Computed values

crystal; space group; case; theory; result; measured
C3 Pb1 Sn2; No. 156; -2% uniaxial strain along [0001]; PBEsol; "length of lattice vector a 3.619 angstrom; unit-cell edge length c 8.667 angstrom; D_calc 8.121 g/cc; average nearest-neighbor distance ⟨dNN⟩ 2.171 angstrom; minimum first-shell distance around Pb 2.228 angstrom; largest Pb–ligand distance in the first coordination shell 2.258 angstrom"; -
ordered MoSe1.5Te0.5; No. 44; +3% biaxial strain in the (010) plane; r²SCAN+D3(BJ); "length of lattice vector a 3.460 angstrom; lattice constant b 26.35 angstrom; unit-cell edge length c 5.985 angstrom; D_calc 6.774 g/cc; average nearest-neighbor distance ⟨dNN⟩ 2.580 angstrom; minimum first-shell distance around Se 2.534 angstrom"; -
Hg1 P1 S1 Se2; -; freestanding sheet; PBEsol; "length of lattice vector a 6.334 angstrom; lattice constant b 6.495 angstrom; average nearest-neighbor distance ⟨dNN⟩ 2.207 angstrom; distance between the outermost atomic planes 3.963 angstrom"; -
Pt1 Se4 W1; No. 10; -; rVV10; "length of lattice vector a 5.648 angstrom; lattice constant b 3.613 angstrom; unit-cell edge length c 6.647 angstrom; D_calc 8.511 g/cc; average nearest-neighbor distance ⟨dNN⟩ 2.573 angstrom; conventional-cell β 91.72 °"; -
Cd1 S1 Se1 Sn1; No. 123; at 2 GPa; PBE; "length of lattice vector a 4.074 angstrom; unit-cell edge length c 5.637 angstrom; D_calc 6.072 g/cc; average nearest-neighbor distance ⟨dNN⟩ 2.818 angstrom; minimum first-shell distance around Sn 2.818 angstrom; largest Sn–ligand distance in the first coordination shell 2.881 angstrom"; -
C1 N3 Ta4; No. 166; at 5 GPa; PBEsol; "length of lattice vector a 3.096 angstrom; unit-cell edge length c 30.36 angstrom; D_calc 15.37 g/cc; average nearest-neighbor distance ⟨dNN⟩ 2.170 angstrom; minimum first-shell distance around N 2.162 angstrom; largest N–ligand distance in the first coordination shell 2.243 angstrom"; -
Fe2 Ge1 O4; No. 227; -0.8% uniaxial strain along [111]; PBE; "length of lattice vector a 8.448 angstrom; D_calc 5.472 g/cc; average nearest-neighbor distance ⟨dNN⟩ 1.894 angstrom; minimum first-shell distance around O 1.802 angstrom; largest O–ligand distance in the first coordination shell 1.802 angstrom; ⟨ε⊥⟩ 0.315 %"; unstrained Fe2 Ge1 O4 (spinel, Fd-3m): a = 8.411 Å (normal spinel), density 5.55 g/cm³
Ga2 O4 Pb1; No. 9; +1.5% biaxial strain in the (001) plane; PBE; "length of lattice vector a 5.423 angstrom; lattice constant b 9.673 angstrom; unit-cell edge length c 8.649 angstrom; D_calc 6.013 g/cc; average nearest-neighbor distance ⟨dNN⟩ 1.931 angstrom; minimum first-shell distance around Pb 2.305 angstrom"; -
orthorhombic dimolybdenum carbide; -; -0.5% biaxial strain in the (001) plane; LDA; "length of lattice vector a 4.666 angstrom; lattice constant b 5.937 angstrom; unit-cell edge length c 5.170 angstrom; D_calc 9.457 g/cc; average nearest-neighbor distance ⟨dNN⟩ 2.075 angstrom; minimum first-shell distance around C 2.075 angstrom"; "Mo2C (Pbcn): a = 4.737, b = 6.032, c = 5.202 Å (powder XRD, on the paper's own axes); unstrained Mo2C (α, Pbcn): density 8.9 g/cm³"
Ir1 Mo4 Pt3; No. 25; -0.75% biaxial strain in the (001) plane; LDA; "length of lattice vector a 2.687 angstrom; lattice constant b 4.373 angstrom; unit-cell edge length c 9.745 angstrom; D_calc 16.84 g/cc; average nearest-neighbor distance ⟨dNN⟩ 2.687 angstrom; minimum first-shell distance around Mo 2.686 angstrom"; -
Sr2CoWS6; Fm-3m; at 2 GPa; PBE; "length of lattice vector a 9.330 angstrom; D_calc 4.992 g/cc; average nearest-neighbor distance ⟨dNN⟩ 2.505 angstrom; minimum first-shell distance around S 2.298 angstrom; largest S–ligand distance in the first coordination shell 2.367 angstrom; (V − V0)/V0 -2.604 %"; -
Ag2 Cu4 Ni1; No. 107; at 16 GPa; PBEsol; "length of lattice vector a 2.702 angstrom; unit-cell edge length c 22.43 angstrom; D_calc 10.72 g/cc; average nearest-neighbor distance ⟨dNN⟩ 2.439 angstrom; minimum first-shell distance around Ni 2.367 angstrom; largest Ni–ligand distance in the first coordination shell 2.367 angstrom"; -